| formula | space group | method | result | measured |
|---|---|---|---|---|
| Ac1 K2 Sb1 Te4 | P2/m | PET-OMat-S (machine-learned potential) | energy of formation -1.0 eV/atom | - |
| hafnium(IV) nitride | R3̄m | HSE06 hybrid DFT | theoretical smallest direct gap 2.576 eV | Hf3N4 (I-43d): band gap = 1.8 eV (at an unstated temperature, by x-ray absorption and emission) |